[MACE-MPA-0 (machine-learned potential)] CrFePt3Ni3 (P-4m2): mean atomic volume = 13.3 Å3/atom
[DFT-LDA] Ca2TiSiO6 (P4/mmm), ordering with P4/mmm symmetry, 33% of pairs unlike (remark: doubtful: it includes the strain energy of another functional's geometry): total energy with respect to the Fm-3m-ordered phase = 64.94 meV/atom
[GGA-PBEsol] MgTa2O6 (P42/mnm): ΔH_f = -2.96 eV/atom
[GFN1-xTB (tight binding)] W3MoS2Se6 (Pm): mean atomic volume = 18.5 Å3/atom
[GGA-PBE] Sr2ZrRuO6 (P4/mmm) (remark: doubtful): avg. NN distance at the Zr site (6 neighbors) = 2.057 angstrom
[MACE-MPA-0 (machine-learned potential)] HgB2TiO6 (R-3): mean atomic volume = 10.9 Å3/atom
[PW91] ZnGeN2 (R3m), at 12 gigapascals: mean atomic volume = 11.3 Å3/atom; vs lab value: ZnGeN2 (Pna21) at ambient pressure: volume = 11.40 Å³/atom (diffraction)
[GGA-PBE] Co3Ni2Si10 (R-3m), -2.4% biaxial (11-20) strain at constant perpendicular cell length: density of electronic states g(E) within roughly 0.4 eV on either side of the Fermi level = 0.223 states/eV per atom, energy relative to the unstrained structure = 19.87 meV/atom, direction-averaged in-plane stress σ_ip (positive for tension) = -10.81 GPa